Relaxed structures from a DFT study of Au on Ti's site in PbTiO3 (P4mm)

They can include metastable forms and reference structures, such as a clean host or a free molecule. Learned potentials proposed many of the starting structures, and made any amorphous part.

A periodic cell (AuO36Pb12Ti11, charge +1), relaxed in HSE06 with forces of up to 0.20 eV/Å left:
60
Lattice="7.6846 -3.8423 4.4826 3.8423 7.6846 -4.4826 -3.8423 7.6846 4.4826" pbc="T T T"
O 3.832 5.742 -2.775
Ti 5.784 5.72 -2.367
O 1.924 5.798 -0.576
O 5.789 5.755 -0.645
O 1.899 9.622 -0.622
O 1.914 1.912 -0.418
Pb 7.689 3.849 0.142
Pb 11.435 3.752 0.106
Pb 3.93 3.939 0.069
Pb 3.874 7.739 0.071
Pb 7.638 7.734 0.08
Pb 3.891 11.471 0.074
Pb -0.033 7.721 0.181
Pb -0.021 11.485 0.186
O 1.918 -0.036 1.611
O -0.039 1.926 1.62
O 3.88 1.911 1.598
O 1.925 3.88 1.602
O 5.77 -0.017 1.698
O 7.683 1.908 1.728
O 9.592 3.839 1.699
O 5.768 3.854 1.677
O -0.011 5.779 1.698
O 3.855 5.781 1.652
O 7.678 5.775 1.688
O 1.924 7.697 1.695
O 5.766 7.709 1.652
O 3.86 9.604 1.657
O 1.92 11.511 1.707
Au 1.922 1.923 1.752
O -0.025 9.598 1.782
Ti 5.792 1.934 2.134
Ti 1.941 5.804 2.115
Ti 5.759 5.781 2.145
Ti 9.554 5.777 2.142
Ti 9.607 1.925 2.191
Ti 1.941 9.602 2.173
Ti 5.762 9.596 2.186
Ti -1.934 9.591 2.285
O 1.939 1.937 3.68
O 1.955 5.769 3.838
O 5.731 -1.945 3.882
O 5.758 1.942 3.856
O -1.942 5.725 3.894
O 5.764 5.787 3.862
O 1.98 9.597 3.888
O 5.765 9.584 3.909
Pb 7.582 0.099 4.577
Pb 3.825 3.824 4.61
Pb 0.104 7.583 4.564
Pb 3.876 7.648 4.672
O 0.013 5.742 6.14
O 5.747 0.017 6.156
O 3.825 1.929 6.163
O 1.924 3.821 6.159
O 5.752 3.868 6.255
O 3.865 5.747 6.253
O 5.752 7.649 6.275
Ti 5.749 1.915 6.661
Ti 1.92 5.748 6.65

A periodic cell (AuO36Pb12Ti11, net moment 1 μB), relaxed in HSE06:
60
Lattice="7.6846 -3.8423 4.4826 3.8423 7.6846 -4.4826 -3.8423 7.6846 4.4826" pbc="T T T"
Pb 3.805 7.648 -4.378
O 3.844 5.748 -2.806
Ti 5.778 5.727 -2.339
O 1.917 1.91 -0.699
O 1.936 5.741 -0.626
O 5.762 5.744 -0.617
O 1.928 9.612 -0.62
Pb -0.046 3.88 0.107
Pb 3.871 3.891 0.11
Pb 7.687 3.853 0.145
Pb 0.001 7.687 0.13
Pb 7.622 7.749 0.118
Pb 3.904 7.753 0.11
Pb 0.004 11.52 0.13
Pb 3.905 11.464 0.108
O 1.915 -0.044 1.678
O 5.77 -0.003 1.681
O -0.044 1.922 1.67
O 3.882 1.914 1.686
O 7.683 1.914 1.689
O 5.77 3.846 1.69
O 9.594 3.841 1.679
O 1.922 3.885 1.678
O 0.005 5.773 1.674
O 3.85 5.768 1.689
O 7.678 5.764 1.697
O 1.918 7.692 1.695
O 5.763 7.683 1.72
O 0.008 9.601 1.653
O 3.835 9.603 1.717
O 1.918 11.52 1.697
Au 1.919 1.921 1.902
Ti 5.788 1.922 2.145
Ti 9.618 1.918 2.138
Ti 1.932 5.8 2.142
Ti 9.572 5.775 2.145
Ti 5.757 5.76 2.165
Ti 1.912 9.607 2.158
Ti 5.762 9.608 2.165
O 5.779 -1.918 3.874
O 5.781 1.904 3.866
O -1.902 5.781 3.87
O 1.91 5.78 3.863
O 5.769 5.763 3.885
O 1.902 9.611 3.879
O 5.776 9.624 3.887
O 1.911 1.911 4.15
Pb 3.785 3.786 4.595
Pb 0.031 7.636 4.591
Pb 3.845 7.676 4.616
O 5.762 3.829 6.132
O 3.827 5.756 6.137
O 5.757 7.688 6.13
O 5.756 0.011 6.165
O 3.843 1.924 6.197
O 1.919 3.844 6.194
O 0.006 5.754 6.169
Ti 5.774 1.922 6.632
Ti 5.751 5.75 6.562
Ti 1.92 5.77 6.635

A periodic cell (AuO36Pb12Ti11, charge -1), relaxed in HSE06 with forces of up to 0.15 eV/Å left:
60
Lattice="7.6846 -3.8423 4.4826 3.8423 7.6846 -4.4826 -3.8423 7.6846 4.4826" pbc="T T T"
O 3.85 5.753 -2.855
Ti 5.781 5.736 -2.354
O 1.944 1.933 -0.803
O 1.945 5.718 -0.69
O 5.741 5.767 -0.627
O 1.978 9.599 -0.638
Pb 7.705 3.84 0.116
Pb 11.469 3.79 0.055
Pb -0.037 3.868 0.088
Pb 3.853 3.901 0.104
Pb 0.026 7.671 0.111
Pb 3.966 7.807 0.138
O 5.727 9.573 0.069
Pb 3.953 11.416 0.141
Pb 0.007 11.554 0.081
Pb 7.573 7.787 0.158
O -0.051 1.925 1.644
O 7.678 1.919 1.649
O 9.6 3.845 1.641
O 0.021 5.764 1.647
O 0.01 9.603 1.581
O 1.91 -0.048 1.673
O 5.77 0.011 1.653
O 3.878 1.916 1.712
O 5.769 3.834 1.678
O 1.915 3.89 1.677
O 3.85 5.749 1.715
O 7.679 5.751 1.713
O 1.903 7.687 1.71
O 1.906 11.526 1.697
O 5.762 7.629 1.834
O 3.781 9.602 1.822
Au 1.909 1.919 1.875
Ti 5.769 1.92 2.13
Ti 9.621 1.915 2.074
Ti 1.937 5.795 2.149
Ti 9.585 5.778 2.125
Ti 5.76 9.61 2.095
Ti 5.759 5.729 2.2
Ti 1.881 9.615 2.167
O 5.789 -1.87 3.885
O 5.779 1.89 3.855
O 5.765 5.702 3.923
O -1.85 5.787 3.882
O 1.886 5.757 3.871
O 1.832 9.623 3.894
O 5.778 9.651 3.894
Pb 3.74 3.737 4.625
Pb 0.008 7.643 4.589
Pb 3.854 7.71 4.571
O 5.762 7.696 6.048
O 5.779 3.808 6.101
O 3.815 5.766 6.101
O 5.769 0.014 6.167
O 0.007 5.772 6.185
O 3.889 1.921 6.281
O 1.917 3.891 6.277
Ti 5.749 5.746 6.471
Ti 5.801 1.919 6.64
Ti 1.922 5.797 6.642

A periodic cell (AuO36Pb12Ti11, charge -3), relaxed in HSE06 with forces of up to 0.16 eV/Å left:
60
Lattice="7.6846 -3.8423 4.4826 3.8423 7.6846 -4.4826 -3.8423 7.6846 4.4826" pbc="T T T"
Pb 3.903 7.69 -4.402
O 3.821 5.704 -2.852
Ti 5.757 5.746 -2.348
O 1.976 1.95 -0.707
O 1.941 5.835 -0.71
O 1.887 9.586 -0.671
O 5.744 5.848 -0.606
Pb 0.073 3.847 0.122
Pb 7.68 3.83 0.09
Pb -0.003 7.674 0.128
Pb 7.625 7.738 0.05
Pb -0.004 11.532 0.084
Pb 3.842 11.608 0.149
Pb 3.745 3.741 0.245
Pb 3.844 7.605 0.162
O -0.172 1.917 1.391
O 1.888 -0.216 1.512
O 1.91 4.074 1.534
O 4.042 1.93 1.634
O 7.7 1.915 1.619
O 9.591 3.833 1.613
O 0.022 9.616 1.626
O 3.84 9.586 1.644
O 5.827 0.001 1.722
O 5.834 3.86 1.728
O 0.006 5.814 1.673
O 7.679 5.756 1.656
O 1.908 7.696 1.669
O 1.92 11.508 1.66
O 3.87 5.781 1.807
O 5.797 7.645 1.751
Ti 9.623 1.935 2.059
Ti 9.537 5.776 2.078
Ti 1.943 9.611 2.107
Ti 5.792 9.605 2.086
Ti 5.788 1.928 2.175
Ti 1.91 5.792 2.187
Ti 5.768 5.754 2.184
Au 1.192 1.912 2.868
O 2.004 9.615 3.819
O 5.69 9.583 3.85
O 5.746 -1.928 3.864
O 5.731 1.946 3.925
O -1.813 5.674 3.877
O 1.89 5.694 3.928
O 5.838 5.765 3.912
O 2.353 1.908 4.477
Pb 3.791 3.759 4.577
Pb 3.83 7.696 4.604
Pb -0.097 7.786 4.724
O 5.748 7.681 6.093
O 5.776 0.014 6.17
O 5.798 3.846 6.172
O 1.922 3.865 6.231
O 0.015 5.76 6.238
O 3.854 5.758 6.18
O 3.907 1.95 6.399
Ti 5.766 5.753 6.539
Ti 5.791 1.9 6.64
Ti 1.93 5.773 6.635

A periodic cell (AuO36Pb12Ti11, charge -2, net moment 1 μB), relaxed in HSE06 with forces of up to 0.12 eV/Å left:
60
Lattice="7.6846 -3.8423 4.4826 3.8423 7.6846 -4.4826 -3.8423 7.6846 4.4826" pbc="T T T"
Pb 3.869 7.671 -4.423
O 3.834 5.708 -2.861
Ti 5.742 5.752 -2.334
O 1.98 1.953 -0.702
O 1.969 5.828 -0.682
O 1.929 9.577 -0.69
O 5.727 5.787 -0.609
Pb 7.673 3.825 0.095
Pb 0.053 3.861 0.107
Pb -0.006 7.677 0.123
Pb 7.655 7.762 0.063
Pb -0.01 11.528 0.08
Pb 3.834 7.596 0.196
Pb 3.844 11.608 0.179
Pb 3.731 3.731 0.26
O -0.166 1.912 1.353
O 7.709 1.912 1.637
O 9.603 3.824 1.605
O 1.877 3.996 1.647
O 0.029 9.615 1.62
O 3.847 9.59 1.646
O 1.948 11.511 1.632
O 1.865 -0.111 1.651
O 5.81 -0.002 1.725
O 4.037 1.933 1.66
O 5.825 3.86 1.734
O 0.012 5.821 1.671
O 7.677 5.756 1.67
O 5.783 7.646 1.734
O 1.936 7.695 1.651
O 3.848 5.782 1.768
Ti 9.628 1.933 2.079
Ti 9.532 5.773 2.07
Ti 1.937 9.61 2.106
Ti 5.785 9.599 2.081
Ti 5.791 1.93 2.183
Ti 1.897 5.78 2.201
Ti 5.77 5.751 2.179
Au 1.239 1.884 2.763
O 1.982 9.617 3.819
O 5.711 9.587 3.833
O 5.738 -1.938 3.855
O 5.743 1.94 3.933
O -1.811 5.705 3.893
O 1.874 5.728 3.933
O 5.82 5.771 3.905
O 2.351 1.905 4.391
Pb 3.81 3.758 4.577
Pb 3.832 7.697 4.613
Pb -0.102 7.807 4.74
O 5.761 7.686 6.098
O 5.796 0.018 6.173
O 5.797 3.846 6.176
O 1.918 3.861 6.208
O -0.006 5.748 6.197
O 3.852 5.764 6.19
O 3.908 1.934 6.346
Ti 5.769 5.757 6.546
Ti 5.798 1.911 6.647
Ti 1.939 5.776 6.625

A periodic cell (AuO36Pb12Ti11, charge +1), relaxed in DD-RSH-CAM with forces of up to 0.18 eV/Å left:
60
Lattice="7.6846 -3.8423 4.4826 3.8423 7.6846 -4.4826 -3.8423 7.6846 4.4826" pbc="T T T"
Pb 3.754 7.597 -4.36
O 3.831 5.744 -2.776
Ti 5.78 5.721 -2.365
O 5.784 5.753 -0.657
O 1.926 5.796 -0.59
O 1.903 9.622 -0.637
O 1.915 1.912 -0.444
Pb 3.927 3.935 0.086
Pb 3.865 7.733 0.094
Pb 7.646 7.727 0.102
Pb 3.882 11.478 0.098
Pb 7.689 3.847 0.156
Pb -0.033 7.72 0.195
Pb -0.022 11.485 0.199
O 1.918 -0.034 1.609
O -0.035 1.926 1.616
O 3.878 1.912 1.598
O 1.925 3.878 1.6
O 5.77 -0.018 1.697
O 7.683 1.908 1.727
O 9.593 3.839 1.698
O 5.768 3.853 1.676
O -0.012 5.778 1.696
O 3.854 5.779 1.653
O 7.679 5.774 1.687
O 1.923 7.696 1.695
O 5.767 7.71 1.656
O 3.861 9.604 1.662
O 1.92 11.512 1.706
Au 1.922 1.923 1.752
O -0.023 9.598 1.776
Ti 5.792 1.932 2.133
Ti 1.938 5.802 2.115
Ti 5.76 5.779 2.14
Ti 9.557 5.776 2.14
Ti 9.606 1.924 2.188
Ti 1.939 9.602 2.172
Ti 5.764 9.598 2.186
Ti -1.933 9.593 2.279
O 1.938 1.936 3.667
O 5.759 1.936 3.842
O 1.949 5.769 3.825
O 5.763 5.785 3.844
O 5.73 -1.944 3.869
O -1.94 5.726 3.881
O 1.977 9.597 3.874
O 5.768 9.589 3.895
Pb 7.586 0.097 4.593
Pb 3.833 3.831 4.632
Pb 0.101 7.588 4.582
Pb 3.876 7.65 4.685
O 0.011 5.744 6.144
O 5.749 0.016 6.157
O 3.826 1.929 6.165
O 1.925 3.821 6.161
O 5.753 3.867 6.253
O 3.863 5.748 6.25
O 5.752 7.651 6.27
Ti 1.919 5.748 6.649
Ti 5.75 1.916 6.66

A periodic cell (AuO36Pb12Ti11, net moment 1 μB), relaxed in DD-RSH-CAM with forces of up to 0.13 eV/Å left:
60
Lattice="7.6846 -3.8423 4.4826 3.8423 7.6846 -4.4826 -3.8423 7.6846 4.4826" pbc="T T T"
Pb 3.81 7.652 -4.368
O 3.849 5.752 -2.81
Ti 5.777 5.728 -2.338
O 1.918 1.909 -0.747
O 1.939 5.74 -0.651
O 5.76 5.746 -0.626
O 1.936 9.61 -0.634
Pb -0.044 3.88 0.113
Pb 3.871 3.895 0.12
Pb 0.007 7.683 0.135
Pb 3.893 7.74 0.146
Pb 0.013 11.523 0.136
Pb 3.891 11.473 0.144
Pb 7.684 3.858 0.16
Pb 7.632 7.736 0.154
O 0.012 9.603 1.633
O 1.917 -0.047 1.675
O 5.768 -0.001 1.677
O -0.047 1.923 1.665
O 3.888 1.916 1.681
O 7.682 1.918 1.684
O 5.769 3.846 1.691
O 9.598 3.842 1.675
O 1.922 3.89 1.672
O 0.007 5.769 1.667
O 3.849 5.765 1.693
O 7.676 5.763 1.701
O 1.918 7.69 1.693
O 5.761 7.681 1.736
O 3.834 9.602 1.729
O 1.918 11.522 1.695
Au 1.921 1.922 1.89
Ti 5.787 1.921 2.146
Ti 9.619 1.915 2.125
Ti 1.929 5.799 2.143
Ti 9.575 5.774 2.143
Ti 5.756 5.759 2.173
Ti 1.91 9.607 2.153
Ti 5.761 9.609 2.178
O 5.779 -1.913 3.859
O 5.779 1.899 3.855
O -1.895 5.783 3.851
O 1.903 5.778 3.852
O 5.766 5.756 3.88
O 1.893 9.612 3.86
O 5.776 9.629 3.889
O 1.907 1.906 4.23
Pb 3.791 3.792 4.624
Pb 0.028 7.636 4.601
Pb 3.838 7.678 4.624
O 5.765 3.823 6.113
O 3.82 5.759 6.119
O 5.76 7.692 6.111
O 5.76 0.01 6.162
O 3.842 1.921 6.207
O 1.916 3.843 6.204
O 0.006 5.757 6.169
Ti 5.751 5.75 6.535
Ti 5.775 1.923 6.627
Ti 1.921 5.77 6.635

A periodic cell (AuO36Pb12Ti11, charge -1), relaxed in DD-RSH-CAM with forces of up to 0.13 eV/Å left:
60
Lattice="7.6846 -3.8423 4.4826 3.8423 7.6846 -4.4826 -3.8423 7.6846 4.4826" pbc="T T T"
O 3.853 5.752 -2.858
Ti 5.783 5.735 -2.358
O 1.939 1.934 -0.817
O 1.942 5.717 -0.71
O 1.973 9.596 -0.652
O 5.738 5.765 -0.645
Pb 7.704 3.84 0.131
Pb 11.463 3.786 0.07
Pb -0.043 3.87 0.104
Pb 3.855 3.906 0.12
Pb 0.025 7.672 0.127
O 5.727 9.571 0.088
Pb 0.006 11.551 0.095
Pb 3.967 7.813 0.156
Pb 7.573 7.785 0.176
Pb 3.949 11.413 0.156
O -0.054 1.924 1.64
O 7.679 1.919 1.646
O 9.599 3.847 1.636
O 0.023 5.765 1.65
O 0.012 9.602 1.585
O 1.912 -0.05 1.664
O 5.773 0.013 1.655
O 3.883 1.916 1.699
O 5.77 3.837 1.679
O 1.915 3.893 1.669
O 3.849 5.748 1.718
O 7.676 5.747 1.718
O 1.9 7.685 1.715
O 1.903 11.525 1.699
O 5.762 7.621 1.83
O 3.775 9.603 1.816
Au 1.911 1.921 1.873
Ti 5.771 1.921 2.125
Ti 9.621 1.916 2.069
Ti 9.582 5.779 2.124
Ti 5.759 9.609 2.085
Ti 5.756 5.728 2.209
Ti 1.937 5.795 2.151
Ti 1.881 9.613 2.171
O 5.78 1.889 3.837
O 5.791 -1.872 3.875
O 5.768 5.703 3.919
O -1.853 5.788 3.871
O 1.887 5.757 3.86
O 1.834 9.624 3.882
O 5.781 9.652 3.878
Pb 3.747 3.744 4.639
Pb 0.011 7.638 4.602
Pb 3.857 7.708 4.583
O 5.763 7.697 6.048
O 5.78 3.808 6.104
O 3.815 5.769 6.103
O 5.77 0.013 6.167
O 0.009 5.771 6.182
O 3.896 1.921 6.274
O 1.919 3.897 6.269
Ti 5.75 5.747 6.471
Ti 5.804 1.919 6.643
Ti 1.923 5.799 6.645

A periodic cell (AuO36Pb12Ti11, charge -3), relaxed in DD-RSH-CAM with forces of up to 0.20 eV/Å left:
60
Lattice="7.6846 -3.8423 4.4826 3.8423 7.6846 -4.4826 -3.8423 7.6846 4.4826" pbc="T T T"
Pb 3.903 7.698 -4.384
O 3.816 5.703 -2.848
Ti 5.753 5.743 -2.349
O 1.973 1.951 -0.716
O 1.934 5.834 -0.726
O 1.885 9.586 -0.686
O 5.747 5.844 -0.62
Pb 0.071 3.84 0.144
Pb 7.685 3.827 0.103
Pb -0.011 7.674 0.143
Pb 7.619 7.749 0.075
Pb -0.012 11.532 0.094
Pb 3.838 7.599 0.182
Pb 3.836 11.618 0.165
Pb 3.743 3.73 0.259
O -0.183 1.914 1.399
O 1.893 -0.227 1.507
O 1.914 4.089 1.528
O 4.056 1.929 1.622
O 7.696 1.913 1.616
O 9.585 3.83 1.606
O 0.021 9.618 1.627
O 3.84 9.586 1.639
O 5.827 -0.005 1.725
O 5.836 3.863 1.732
O 0.003 5.817 1.682
O 7.679 5.758 1.657
O 5.797 7.641 1.743
O 1.915 7.693 1.667
O 1.923 11.51 1.656
O 3.875 5.789 1.799
Ti 9.619 1.936 2.056
Ti 9.537 5.778 2.078
Ti 1.946 9.611 2.097
Ti 5.791 9.606 2.069
Ti 5.795 1.926 2.172
Ti 1.908 5.794 2.19
Ti 5.775 5.753 2.185
Au 1.189 1.912 2.882
O 2.007 9.615 3.795
O 5.7 9.58 3.825
O 5.744 -1.931 3.854
O 5.734 1.946 3.911
O -1.815 5.67 3.869
O 1.893 5.696 3.918
O 5.839 5.769 3.902
O 2.34 1.909 4.484
Pb 3.785 3.751 4.605
Pb 3.832 7.697 4.621
Pb -0.097 7.794 4.737
O 5.748 7.678 6.092
O 5.777 0.019 6.169
O 5.8 3.849 6.174
O 1.927 3.871 6.225
O 0.02 5.75 6.228
O 3.858 5.761 6.179
O 3.914 1.95 6.385
Ti 5.764 5.752 6.543
Ti 5.79 1.9 6.644
Ti 1.937 5.774 6.639

A periodic cell (AuO36Pb12Ti11, charge -2, net moment 1 μB), relaxed in DD-RSH-CAM:
60
Lattice="7.6846 -3.8423 4.4826 3.8423 7.6846 -4.4826 -3.8423 7.6846 4.4826" pbc="T T T"
Pb 3.869 7.682 -4.403
O 3.83 5.709 -2.854
Ti 5.739 5.751 -2.337
O 1.976 1.952 -0.712
O 1.961 5.83 -0.699
O 1.92 9.579 -0.702
O 5.726 5.779 -0.623
Pb 7.675 3.824 0.105
Pb 0.056 3.851 0.135
Pb -0.011 7.679 0.138
Pb 7.653 7.769 0.079
Pb -0.017 11.531 0.089
Pb 3.825 7.585 0.221
Pb 3.839 11.621 0.2
Pb 3.726 3.723 0.281
O -0.178 1.909 1.373
O 1.87 -0.126 1.647
O 4.051 1.93 1.65
O 7.705 1.91 1.634
O 9.598 3.821 1.6
O 1.882 4.015 1.641
O 0.028 9.618 1.622
O 3.848 9.592 1.641
O 1.948 11.513 1.628
O 5.814 -0.008 1.726
O 5.829 3.863 1.737
O 0.009 5.824 1.679
O 7.675 5.755 1.669
O 5.785 7.644 1.725
O 1.939 7.693 1.65
O 3.854 5.792 1.763
Ti 9.623 1.934 2.076
Ti 9.528 5.776 2.073
Ti 1.94 9.611 2.096
Ti 5.786 9.6 2.065
Ti 5.797 1.928 2.18
Ti 1.895 5.782 2.201
Ti 5.777 5.751 2.177
Au 1.223 1.88 2.791
O 5.748 -1.944 3.842
O 1.986 9.618 3.795
O 5.724 9.588 3.806
O 5.748 1.939 3.918
O -1.814 5.698 3.883
O 1.875 5.733 3.922
O 5.826 5.775 3.892
O 2.341 1.903 4.4
Pb 3.808 3.75 4.597
Pb 3.834 7.696 4.625
Pb -0.104 7.812 4.758
O 5.762 7.685 6.096
O 5.795 0.023 6.171
O 5.8 3.848 6.176
O 1.923 3.865 6.196
O -0.001 5.737 6.189
O 3.856 5.767 6.184
O 3.913 1.937 6.328
Ti 1.947 5.775 6.624
Ti 5.767 5.756 6.551
Ti 5.797 1.91 6.65

A periodic cell (AuO36Pb12Ti11, charge +1, net moment 2 μB), relaxed in DD-RSH-CAM with forces of up to 0.18 eV/Å left:
60
Lattice="7.6846 -3.8423 4.4826 3.8423 7.6846 -4.4826 -3.8423 7.6846 4.4826" pbc="T T T"
Pb 3.777 7.656 -4.367
O 3.852 5.753 -2.831
Ti 5.77 5.746 -2.337
O 1.909 1.935 -0.89
O 1.943 5.747 -0.677
O 5.743 5.723 -0.623
O 1.971 9.606 -0.615
Pb -0.06 3.875 0.137
Pb 0.099 7.623 0.092
Pb 3.869 11.485 0.134
Pb 0.086 11.574 0.092
Pb 3.912 3.919 0.168
Pb 7.663 3.875 0.183
Pb 3.914 7.718 0.164
Pb 7.636 7.694 0.174
O 0.018 9.606 1.534
O 5.757 0.013 1.634
O 0.014 5.76 1.637
O 1.915 -0.041 1.693
O -0.041 1.922 1.669
O 3.888 1.92 1.725
O 7.669 1.922 1.682
O 9.602 3.846 1.672
O 1.925 3.891 1.723
O 1.918 7.676 1.686
O 1.925 11.536 1.668
O 5.767 3.864 1.753
O 3.869 5.763 1.769
O 7.669 5.763 1.77
O 5.764 7.662 1.812
O 3.834 9.594 1.751
Au 1.921 1.923 1.893
Ti 9.617 1.91 2.102
Ti 1.902 9.613 2.118
Ti 5.778 1.921 2.179
Ti 1.925 5.787 2.171
Ti 9.592 5.763 2.163
Ti 5.751 9.608 2.205
Ti 5.76 5.767 2.284
O 5.801 -1.903 3.819
O -1.881 5.766 3.821
O 1.858 9.627 3.828
O 5.802 1.848 3.884
O 1.85 5.818 3.878
O 5.784 9.672 3.914
O 5.768 5.756 4.025
O 1.905 1.865 4.269
Pb 3.719 3.724 4.585
Pb 0.033 7.638 4.626
Pb 3.756 7.744 4.579
O 3.816 5.761 6.013
O 5.768 3.847 6.119
O 5.757 7.669 6.111
O 5.771 0 6.153
O 3.841 1.92 6.214
O 1.922 3.838 6.198
O 0.005 5.771 6.155
Ti 5.754 5.754 6.187
Ti 5.772 1.926 6.599
Ti 1.928 5.762 6.596
